{"compound": "Cs₄NaAg₃F₁₂", "space_group": "I4/mmm", "method": "HSE06", "calculated VBM–CBM gap [eV]": 1.55}
{"compound": "C₉H₁₁CdCl₂NO₆", "space_group": "P1̄", "method": "HSE06", "calculated VBM–CBM gap [eV]": 4.25}
{"compound": "Eu₂H₂IBr", "space_group": "P4mm", "method": "r2SCAN+rVV10", "calculated VBM–CBM gap [eV]": 0.74}
{"compound": "Cr₂TeO₆", "space_group": "P4₂/mnm", "method": "HSE06", "calculated VBM–CBM gap [eV]": 3.49}
{"compound": "titanite-type CaSi₂O₅", "method": "HSE06", "calculated VBM–CBM gap [eV]": 6.96}
{"compound": "CdZn₄Te₅", "space_group": "P3m1", "method": "HSE06", "calculated VBM–CBM gap [eV]": 1.86}
{"compound": "Sr₃Ag₂O₅", "space_group": "Immm", "method": "HSE06", "calculated VBM–CBM gap [eV]": 0.00}
{"compound": "C₄H₆O₆ (tartaric acid)", "space_group": "P1̄", "method": "HSE06", "calculated VBM–CBM gap [eV]": 5.79}
{"compound": "C15H13F", "space_group": "Cc", "method": "HSE06", "calculated VBM–CBM gap [eV]": 4.23}
{"compound": "K4La3YS8", "space_group": "R-3m", "method": "HSE06", "calculated VBM–CBM gap [eV]": 3.36}
{"compound": "TcAlGe", "space_group": "I4mm", "method": "HSE06", "calculated VBM–CBM gap [eV]": 0.99}
{"compound": "Pd₃PtAl₄", "space_group": "R3", "method": "r2SCAN", "calculated VBM–CBM gap [eV]": 0.00}
{"compound": "CaLu₂S₄", "space_group": "Pnma", "method": "HSE06", "calculated VBM–CBM gap [eV]": 2.43}
{"compound": "NaTcO(PO₄)", "space_group": "C2/c", "method": "HSE06", "calculated VBM–CBM gap [eV]": 2.58}
{"compound": "RbZnMnCl5", "space_group": "C2/c", "method": "HSE06", "calculated VBM–CBM gap [eV]": 4.99}
{"compound": "PtSbTe", "space_group": "Pmn2₁", "method": "HSE06", "calculated VBM–CBM gap [eV]": 0.00}
{"compound": "Hf₆ON", "space_group": "P3̄1c", "method": "r2SCAN", "calculated VBM–CBM gap [eV]": 0.00}
{"compound": "LaAgSn", "space_group": "Pnma", "method": "HSE06", "calculated VBM–CBM gap [eV]": 0.00}
{"compound": "Cs₂Ce₂SnSe₆", "space_group": "C2/m", "method": "HSE06", "calculated VBM–CBM gap [eV]": 1.13}
{"compound": "Cu3GeS4", "space_group": "Pmn21", "method": "r2SCAN", "calculated VBM–CBM gap [eV]": 0.00}
{"compound": "Ti₃OCl₇", "space_group": "Cm", "method": "HSE06", "calculated VBM–CBM gap [eV]": 2.46}
{"compound": "Cs₂K₅O₂Cl₃", "space_group": "I4/mmm", "method": "HSE06", "calculated VBM–CBM gap [eV]": 2.47}
{"compound": "RbAl(SO₄)₂ (rubidium aluminum sulfate)", "space_group": "C2/m", "method": "HSE06", "calculated VBM–CBM gap [eV]": 7.72}
{"compound": "Sr₂Si₅N₈", "space_group": "Pmn2₁", "lab value": "band gap 4.68 eV (orthorhombic, powder, diffuse reflection spectroscopy)", "method": "HSE06", "calculated VBM–CBM gap [eV]": 4.46}